Simulation summary

YInN₂ [P3m1]
functional: DFT (PBE)
calculated smallest direct gap: 0.807 eV

cubic strontium hafnium oxide, P = 4 GPa
functional: GW (G0W0 from PBE)
calculated smallest direct gap: 5.857 eV
experiment: SrHfO3 (Pnma): band gap 6.1 eV (film, spectroscopic ellipsometry)

GaYP₂ [P3m1]
functional: PBE0
calculated smallest direct gap: 2.243 eV

Cd₂SeTe [P4̄m2]
functional: WC
calculated smallest direct gap: 0.394 eV

Ba₈As₄OH₂ [I4/mmm], lattice parameters set to Ba₈Sb₄OH₂ values
functional: HSE03
calculated smallest direct gap: 1.192 eV

Ba₂PbTiO₆ [P4mm]
functional: HSE06 hybrid DFT
calculated smallest direct gap: 2.519 eV

AsTaBr₈ [P2/m], lattice parameters set to SbTaBr₈ values
functional: HSE06@PBE
calculated smallest direct gap: 1.456 eV

InGa3O6 [R3], -2.25% uniaxial strain along [0001], other dimensions held
functional: DFT (PBEsol)
calculated smallest direct gap: 2.443 eV
experiment: In0.5Ga1.5O3 (alloy, monoclinic beta-Ga2O3 type (dominant), C2/m): band gap 4.55 eV (film)

CdZn₃Te₄ [P3m1], under biaxial strain of -2.4% in the (0001) plane
functional: DFT-LDA
calculated smallest direct gap: 0.706 eV

bismuth(III) chloride [Pm3̄m], under biaxial strain of -1% in the (001) plane
functional: HSEsol
calculated smallest direct gap: 1.401 eV

CdHg₃Se₄ [P4̄3m], under biaxial strain of -1% in the (001) plane
functional: mBJ
calculated smallest direct gap: 0.453 eV

PbMgSSe [Pm]
functional: HSEsol
calculated smallest direct gap: 0.532 eV

ZrO2 [Pca21]
functional: BLYP
calculated smallest direct gap: 4.011 eV
experiment: ZrO2 (monoclinic, P21/c): smallest direct gap 5.3 eV (electron energy loss spectroscopy)

A-lanthanum(III) oxide
functional: GW (G0W0 from PBEsol)
calculated smallest direct gap: 5.775 eV
experiment: La2O3 (C-form, Ia-3): optical gap 5.6 eV (film, onset of strong absorption, UV absorption edge)

anatase-type tin(IV) oxide [I4₁/amd]
functional: HSE06@PBE
calculated smallest direct gap: 3.320 eV
experiment: SnO2 (P42/mnm): band gap 3.5 eV (approximate)

MgSn2O3 [P21/m], -1.2% uniaxial strain along [010]
functional: r2SCAN+rVV10
calculated smallest direct gap: 1.645 eV

chalcopyrite CuBSe₂
functional: r2SCAN meta-GGA
calculated smallest direct gap: 1.719 eV

ZB indium monophosphide, under biaxial strain of +1% in the (001) plane
functional: HSE06@PBE
calculated smallest direct gap: 0.979 eV
experiment: unstrained InP (F-43m): band gap 1.34 eV (298 K)

CdZn₂SeTe₂ [Cm]
functional: PBE0@PBE
calculated smallest direct gap: 2.187 eV

Pb2HfSnO6 [P4mm]
functional: DFT (PBEsol)
calculated smallest direct gap: 2.602 eV

β-quartz silicon(IV) oxide
functional: HSE06@PBE
calculated smallest direct gap: 7.540 eV
experiment: SiO2 (P42/mnm): optical gap 8.75 eV (single crystal, 290 K, optical absorption threshold)

K₂TlBiCl₆ [Fm3̄m]
functional: HSE06@PBE
calculated smallest direct gap: 2.351 eV

indium(II) telluride, nanosheet
functional: HSE06@PBE
calculated smallest direct gap: 2.348 eV

wurtzite aluminium nitride, P = 10 GPa
functional: GW (G0W0 from PBE)
calculated smallest direct gap: 6.231 eV
experiment: AlN (adamantine, P63mc) at ambient pressure: band gap 6.2 eV (300 K)

strontium metaplumbate [Imma]
functional: DFT (PBE)
calculated smallest direct gap: 0.461 eV
experiment: SrPbO3 (Pnma): band gap 1.76 eV (optical)

InBN₂ [R3m]
functional: HSE06@PBE
calculated smallest direct gap: 1.919 eV

Ag₂ClI [P4mm]
functional: PBE+D3(BJ)
calculated smallest direct gap: 1.342 eV

Ga3AlN4 [P3m1], at 10 GPa
functional: GW (G0W0 from PBE)
calculated smallest direct gap: 4.010 eV
experiment: Ga3AlN4 (alloy, P63mc): band gap 3.95 eV (film, 106 nm, 300 K, spectroscopic ellipsometry)

LiBiV₄O₁₂ [P1̄], P = 10 GPa
functional: r2SCAN meta-GGA
calculated smallest direct gap: 1.474 eV

willemite-II Si3N4 [I-43d]
functional: DFT-LDA
calculated smallest direct gap: 4.172 eV
experiment: Si3N4 (γ, spinel, Fd-3m): band gap 5.05 eV (direct)

Cs4ZnCl6 [Im-3m], at 4.5 GPa
functional: DFT (PBEsol)
calculated smallest direct gap: 4.062 eV

Sc2InAl2N5 [Immm], +3% uniaxial strain along [100], other dimensions held
functional: r2SCAN meta-GGA
calculated smallest direct gap: 2.255 eV